Simulation summary

Compound; Space group; System; Method; Remark; Result; measured
LaTaO4; P-4m2; on the lattice of YTaO4; DFT-PBEsol; without LO-TO splitting; highest Γ-point phonon frequency 752 cm⁻¹; unstrained LaTaO4 (P21/c): highest zone-centre phonon 832 cm⁻¹ (polycrystal, 97.5% dense, infrared reflectivity fit)
MgZnHg6SeSTe6; R3m; +0.75% biaxial strain in the (0001) plane; DFT-PBEsol; -; "strain-induced change in total energy 0.726 meV per atom; mean in-plane stress σ_∥ (positive = tensile) 0.519 GPa"; -
AuAlSn2; P-3m1, No. 164; -; PET-MAD-S 1.6 (machine-learned potential); without LO-TO splitting; highest Γ-point phonon frequency 286 cm⁻¹; -
CrNbS4; Cmmm, No. 65; -; DFT-PBE; -; magnetic moment per atom 0.42 Bohr magnetons per atom; -
RuNiGeSi; Pm, No. 6; -1% biaxial strain in the (001) plane; DFT-PBE; -; "strain-induced change in total energy 2.701 meV per atom; mean in-plane stress σ_∥ (positive = tensile) -3.117 GPa"; -
Al8NAs4Sb3; P3m1, No. 156; at 1 GPa; DFT-PBEsol; -; volume change -1.456 %; -
TaMoN2; Pmm2, No. 25; -; DFT-PBE; -; "mass per unit volume 11.99 g/cc; average nearest-neighbor distance ⟨d_NN⟩ 2.203 Å; unit cell dimension a 2.872 Å; unit cell dimension b 2.913 Å; length of lattice vector c 5.045 Å; mean bond length between the Mo site and its 6 nearest neighbours 2.219 Å"; -
zinc-blende BP; F-43m; -; B3LYP; -; calculated minimum direct band gap 4.945 eV; BP (F-43m): smallest direct gap 4.25 eV (film, photo- and electroreflectance)
cubic SrF2; Fm-3m; -; DFT-PBE; -; volume 16.8 A^3/atom; volume 15.54 Å³/atom (diffraction)
rutile-type zirconium dioxide; -; -; DFT-PBE; -; "mass per unit volume 5.222 g/cc; average nearest-neighbor distance ⟨d_NN⟩ 2.115 Å; unit cell dimension a 4.900 Å; length of lattice vector c 3.264 Å; mean bond length between the Zr site and its 6 nearest neighbours 2.117 Å"; ZrO2 (phase not stated): density 6.1 g/cm³ (structural zirconia ceramic)
SnCd3Se3Te; Pmmm, No. 47; -; rev-vdW-DF2; -; volume 25.5 A^3/atom; -
vanadium(II) fluoride (VF2); P42/mnm, No. 136; -0.5% biaxial strain in the (001) plane; MACE-MPA-0 (machine-learned potential); without LO-TO splitting; highest Γ-point phonon frequency 429 cm⁻¹; -
Ga3AlAs2Sb2; Cm; -; SevenNet-0 (machine-learned potential); -; E_f -0.25 eV/atom; -
Pb2ZrSnO6; R3m, No. 160; -; PBEsol+U; -; conduction-band effective mass 0.35 mₑ; -
TaWS4; Cm; +2.4% uniaxial strain along [100]; PBE+D3(BJ); -; volume 18.3 A^3/atom; -
ordered ReSe1.5Te0.5; P-3m1, No. 164; -; PBE+D3(BJ); -; lowest zone-center optical phonon frequency (negative if imaginary) 17.80 cm⁻¹; -
AlGa2P2As; Imm2, No. 44; -; DFT-PBE; -; E_f -0.45 eV/atom; -
Hf2WVO8; C2/m, No. 12; -; DFT-PBE; -; E_f -2.77 eV/atom; -
defect chalcopyrite CdAl2Te4; -; -; RPBE+D3; -; directionally averaged hole effective mass (harmonic mean) 0.297 mₑ; -
Co2Ni2CuPd; P3m1, No. 156; -; DFT-PBE; -; calculated VBM–CBM gap 0.00 eV; -
Ga2AlAsSb2; P3m1, No. 156; -; MACE-MPA-0 (machine-learned potential); -; E_f -0.23 eV/atom; -
Ge2SbScTe5; P3m1, No. 156; +3.6% biaxial strain in the (0001) plane, other dimensions held; PBE0; -; calculated VBM–CBM gap 1.20 eV; -
B20 NiSi; P213; +2.4% uniaxial strain along [001]; DFT-PBEsol; -; volume 11.2 A^3/atom; unstrained NiSi (Pnma): volume 12.09 Å³/atom (diffraction)
HFeS2; Pnnm; -; DFT (LDA); -; E_f -0.56 eV/atom; -
tungsten mononitride (WN); P63/mmc, No. 194; -; DFT-PBEsol; -; volume 10.0 A^3/atom; WN (P-6m2): volume 10.23 Å³/atom (diffraction)
ordered SnS0.5Se0.5; -; freestanding sheet, +2.4% uniaxial strain along a shortest lattice vector, other dimensions held; HSE06@PBE; -; calculated minimum direct band gap 1.349 eV; -
Sb3As; R-3m, No. 166; -1.5% biaxial strain in the (0001) plane; DFT-PBE; without LO-TO splitting; highest Γ-point phonon frequency 180 cm⁻¹; -
normal spinel nickel aluminate; -; -; PET-OMat-S (machine-learned potential); -; compression modulus 186 GPa; -
Ga2S2Te; I41md, No. 109; +2.4% biaxial strain in the (001) plane; DFT-PBEsol; -; calculated minimum direct band gap 2.113 eV; -
LaScAl2O6; I-42m, No. 121; at 1.5 GPa; PBE+U; -; volume 10.3 A^3/atom; -
gray antimony (Sb); -; at 1.5 GPa; DFT-PBE; doubtful: the k-mesh, or the interpolation on it, may be too coarse; (ρλ)_c 91.19 10⁻¹⁶ Ω m²; -
PdNi2; P-3m1, No. 164; +2% uniaxial strain along [0001]; PET-OMat-S (machine-learned potential); -; "strain-induced change in total energy 4.055 meV per atom; σ (uniaxial, tension positive) 5.137 GPa"; -